DFT results

- Al4CuPtY2 [#38]: PET-MAD-S 1.6 (machine-learned potential) formation energy -0.79 eV atom⁻¹
- Se2TeZn3 [#119]: Stillinger-Weber (force field) shear modulus (VRH average) 31.08 GPa, Young's modulus (Voigt–Reuss–Hill average) 81.80 GPa, elastic tensor component C11 132.2 GPa, elastic tensor component C12 45.39 GPa, elastic tensor component C13 54.66 GPa, elastic tensor component C33 97.08 GPa
- GeK2MgO4 [#82]: DD-r2SCANH calculated E_gap 7.66 eV
- CaF6Te [#225]: HSE06+BSE exciton binding energy (lowest direct state) 1.757 eV, energy of the first bright exciton 4.008 eV, n_BSE(589 nm) 1.618
- AuI3Rb4 [#65], at 6 GPa: PBEsol+D3 (remark: doubtful: it relaxed to a cell whose proportions differ from the given one's by over 8%) average volume per atom 33.6 Å^3/atom
- rhombohedral BTO, +0.8% biaxial strain in the (11-20) plane: MACE-MPA-0 (machine-learned potential) E(ε) − E(0) 1.199 meV atom⁻¹, mean in-plane stress (negative in compression) 1.735 GPa
- Cd2MgO2S2Zn [#6]: rMS-RPBEl (remark: doubtful: it includes the strain energy of another functional's geometry) formation energy -1.07 eV atom⁻¹
- LiMgNaS2 [#156]: DFT (PBEsol) lowest Γ-point phonon frequency excluding acoustic modes (imaginary reported as negative) 117.0 1/cm, direction-averaged optical dielectric constant 4.044, direction-averaged lattice contribution to the thermal conductivity at 300 K 3.499 W/mK, lattice thermal conductivity perpendicular to the c axis at 300 K 4.173 W/mK, lattice thermal conductivity parallel to c (300 K) 2.152 W/mK, isotopically pure lattice thermal conductivity κ_pure at 300 K, averaged over x, y and z 3.517 W/mK
- InAl5P6 [R3]: DFT (PBEsol) calculated E_gap 1.76 eV
- MnFeCoSn [Pmmm], on the lattice of MnCoRuSn: WC magnetic moment 1.29 Bohr magnetons per atom [experimental value: unstrained MnFeCoSn (alloy, F-43m): saturation moment per atom = 1.01 μB (SQUID magnetometry)]
- Mg2CdHgS2Se2 [Pmm2], +1.5% biaxial strain in the (010) plane: DD-r2SCANH+SOC calculated direct band gap 2.518 eV
- BeO [P42/mnm], +4.5% biaxial strain in the (110) plane: r2SCAN meta-GGA (remark: without LO-TO splitting) maximum zone-center phonon frequency (no LO-TO splitting) 937 1/cm [experimental value: unstrained BeO (bromellite, P63mc): highest zone-centre phonon = 1097 cm⁻¹ (Raman)]